formula; symmetry; theory; remark; result; experiment
SrSb2S4; R-3m; r²SCAN+rVV10; -; cell volume per atom 25 Å³ per atom; -
Cl6Li2V; P-31m, trigonal; DFT (LDA); -; "TD-DFT optical penetration depth δp at λ = 30.4 nm 139.0 nm; TD-DFT optical penetration depth δp at λ = 58.4 nm 9.3 nm; TD-DFT reflectivity R at λ = 30.4 nm 0.25 %; TD-DFT reflectivity R at λ = 58.4 nm 11.5 %; 1/e absorption depth at 30.4 nm normalised to that at 58.4 nm 15.0"; -
IrKPd3Te5; R3m, rhombohedral; r²SCAN+rVV10, from the optical spectrum; -; plasma frequency ωp of the free electrons 2.38 eV; -
HgIBr; Pmmn; r²SCAN+D4; -; calculated bandgap 1.4 eV; HgIBr (alloy, Cmc21): band gap 2.7 eV (approximate absorption edge from UV-vis diffuse reflectance)
Ni4P3S5; R3, rhombohedral; DFT (r2SCAN); -; heat of formation -0.4 eV per atom; -
As2Zr; Pnma, orthorhombic; DFT (r2SCAN); -; "minimum over directions of the r2SCAN phonon-limited resistivity ρ at room temperature 41.76 uOhm cm; r2SCAN electrical resistivity anisotropy ratio (max/min) 2.97; r2SCAN electron-phonon resistivity at 77 K in the Ziman approximation 7.49 uOhm cm; r2SCAN phonon-limited TCR at room temperature 0.368 % per K; Drude mean free time of electrons at room temperature from the r2SCAN functional 27.6 fs; r2SCAN plasma frequency 1.80 eV"; -
BaHNiP; P4/mmm, tetragonal; DFT (r2SCAN); -; "density 5.08 g/cc; energy relative to competing phases 45 meV per atom; crystal binding energy relative to isolated atoms 3.86 eV per atom; N(EF) 0.47 per eV per atom"; -
rocksalt PbTe; -; DFT (r2SCAN); -; calculated bandgap 1.1 eV; band gap 0.3 eV (rock-salt)
B2BaO4; C2/c, monoclinic; DFT (r2SCAN); without LO-TO splitting; highest-frequency Γ mode without LO–TO splitting 1464 1/cm; -
γ-N5P3; -; derived from HSE06 and from r²SCAN's bands fitted to HSE06's (with spin-orbit coupling); -; calculated E_gap with SO coupling 4.14 eV; N5P3 (amorphous): optical gap 5.1 eV (film, approximate value)
Al5H4Li5Zn2; R-3m, rhombohedral; r²SCAN+rVV10; -; "density 2.69 g/cc; energy relative to competing phases 46 meV per atom; crystal binding energy relative to isolated atoms 2.70 eV per atom; N(EF) 0.17 per eV per atom"; -
ClIPb; Pnma, orthorhombic; r²SCAN+rVV10; -; net magnetic moment μ 0.0 Bohr magnetons per atom; -
antifluorite Na2S; Fm-3m; DFT (PBEsol); -; net magnetic moment μ 0.0 Bohr magnetons per atom; -
LaNaO6Ti2; R-3, rhombohedral; a learned potential, harmonic, on a structure that the potential relaxed and DFT didn't; -; "lowest Γ-point optical phonon frequency from a machine-learned potential (negative if imaginary) -75 1/cm; ML-potential frequency of the top Gamma-point phonon excluding the LO shift 878 1/cm; phonon ω_min over cell-doubling q (ML potential, < 0 if imaginary) -8 1/cm; frequency of the most unstable phonon mode with a machine-learned interatomic potential (negative, or 0 if all modes are stable) -75 1/cm; phonon ω_max (MLIP) 879 1/cm"; -
O4PaSb; I4_1/amd, tetragonal; hybrid DFT (HSE06); -; calculated bandgap 2.7 eV; -
Li2MgPo4Si; I-4, tetragonal; DFT (r2SCAN); -; cell volume per atom 34 Å³ per atom; -